DFT results

At the DFT (r2SCAN) level, the magnesium cadmium zinc oxide Mg₂CdZnO₄ [Pm, no. 6] shows a volume of 12.9 Å³/atom.

At the DFT (LDA) level, TiOHCl [Pmm2, no. 25] ((001)-plane biaxial strain: -1.6%) (remark: doubtful) shows a volume of 10.9 Å³/atom.

According to PET-OMat-S (machine-learned potential), ruthenium monosilicide [Fm3̄m, no. 225] has a volume of 14.6 Å³/atom.

According to r2SCAN+D3(BJ), WMo₃Se₃Te₅ [Pm, no. 6] ((001)-plane biaxial strain: -1.5%) has a volume of 23.5 Å³/atom.

At the PET-OMat-S (machine-learned potential) level, FeIn2TiO6 [P-6m2] shows a volume of 12.4 Å³/atom.

According to DFT-PBE, InGa₂PSb₂ [I4̄m2, no. 119] has a volume of 29.2 Å³/atom.

According to DFT-PBE, GeSiCSn [Pmm2, no. 25] has a volume of 18.7 Å³/atom.

According to DFT-PBE, the titanium zirconium niobium silicide TiZr₂NbSi₄ [Pmm2, no. 25] has a volume of 16.8 Å³/atom.

Experiment gives unstrained Cu (Fm-3m) a volume of 11.50 Å³/atom (diffraction). At the DFT-PBE level, face-centered cubic copper ((001)-plane biaxial strain: +0.8%) shows a volume of 12.1 Å³/atom.

At the DFT-PBE level, Pb2HfNbO6 [P4/mmm] shows a volume of 14.0 Å³/atom.

According to DFT-PBE, Ge₃Si₅ [P3m1, no. 156] ((0001)-plane biaxial strain: -2%) has a volume of 20.9 Å³/atom.

According to PET-OMat-S (machine-learned potential), NbMoCo₆ intermetallic [P6̄m2, no. 187] (uniaxial strain ε = -2.25% along [0001]) has a volume of 11.6 Å³/atom.

According to DFT-PBEsol, full-Heusler NbFe₂Al [Fm3̄m, no. 225] ((001)-plane biaxial strain: -0.75%) has a volume of 12.4 Å³/atom.

Experiment gives ZnS (F-43m) a volume of 19.84 Å³/atom (diffraction). According to DFT-PBEsol, zinc blende ZnS [F4̄3m, no. 216] has a volume of 19.2 Å³/atom.

At the MACE-MPA-0 (machine-learned potential) level, Na4Au3 [Cmmm] (+0.5% biaxial strain in the (001) plane) shows a volume of 22.3 Å³/atom.

At the PET-OMAD-S+D3(BJ) (machine-learned potential) level, the gallium aluminum nitride Ga₅AlN₆ [Cm, no. 8] ((001)-plane biaxial strain: +1.5%) shows a volume of 11.2 Å³/atom.

At the rev-vdW-DF2 level, the magnesium tin sulfide MgSnS₂ [P4mm, no. 99] shows a volume of 24.4 Å³/atom.

At the SevenNet-0 (machine-learned potential) level, TiZrCN [P4/mmm] (+1.5% uniaxial strain along [100]) shows a volume of 11.6 Å³/atom.

When unstrained TiO2 (P42/mnm) is measured, the volume is 10.41 Å³/atom (diffraction). According to Buckingham (force field), titanium(IV) oxide [Pnma, no. 62] ((001)-plane biaxial strain: +1.5%) (remark: doubtful: it relaxed to a cell whose proportions differ from the given one's by over 8%) has a volume of 17.3 Å³/atom.

When CaTiO3 (Pnma) is measured, the volume is 11.18 Å³/atom (298 K, diffraction). According to PET-MAD-S 1.6 (machine-learned potential), orthorhombic calcium titanium trioxide has a volume of 11.1 Å³/atom.

At the SevenNet-l3i5+D3(BJ) (machine-learned potential) level, gadolinium oxide bromide [P4/nmm, no. 129] ((001)-plane biaxial strain: -3%) shows a volume of 20.2 Å³/atom.

At the DFT-PBE level, Sn₃S₂Se [Immm, no. 71] shows a volume of 26.3 Å³/atom.

At the DFT (r2SCAN) level, the tantalum niobium tungsten oxide TaNb₂WO₈ [Cmm2, no. 35] shows a volume of 11.7 Å³/atom.

At the DFT (LDA) level, Si₃Ge₅ [Cm, no. 8] ((001)-plane biaxial strain: +1.5%) shows a volume of 21.3 Å³/atom.

In experiments on TaVO5 (Pnma) at ambient pressure, the volume is 16.19 Å³/atom (diffraction). At the DFT (r2SCAN) level, TaVO5 [P21/m] (at 5 GPa) shows a volume of 12.6 Å³/atom.

At the PET-MAD-S 1.6 (machine-learned potential) level, YScIn2N4 [Pmmm] (+3% uniaxial strain along [001]) shows a volume of 13.1 Å³/atom.

Measurements on Si3N4 (P63/m) find a volume of 10.40 Å³/atom (295 K, diffraction). At the WC level, β-trisilicon tetranitride shows a volume of 10.6 Å³/atom.

According to PET-OMat-S (machine-learned potential), HgZnSTe [R3m] (+1% uniaxial strain along [11-20]) has a volume of 28.1 Å³/atom.

At the rev-vdW-DF2 level, the niobium tungsten telluride NbWTe₄ [P6̄m2, no. 187] (uniaxial strain ε = +0.5% along [11̄00]) shows a volume of 26.1 Å³/atom.

At the DFT-PBEsol level, GeSiN₂O [Cm, no. 8] ((001)-plane biaxial strain: -1.5%) shows a volume of 12.4 Å³/atom.

According to MACE-MPA-0 (machine-learned potential), the lithium copper cobalt oxide Li₄CuCoO₄ [P2/m, no. 10] ((001)-plane biaxial strain: +0.5%) has a volume of 9.8 Å³/atom.

At the MACE-MPA-0 (machine-learned potential) level, the indium scandium oxide InScO₃ [P6₃/mmc, no. 194] shows a volume of 13.2 Å³/atom.